DFT results

body-centered cubic Rb, at p = 8 GPa | PET-OMAD-S (machine-learned potential) | V/N 39 Å³/atom [experiment: Rb (Im-3m) at ambient pressure: volume = 88.14 Å³/atom (77 K, diffraction)]
intermetallic WNb3 (space group P4/mmm) | GGA-PBEsol | Debye temperature (elastic) 260.5 K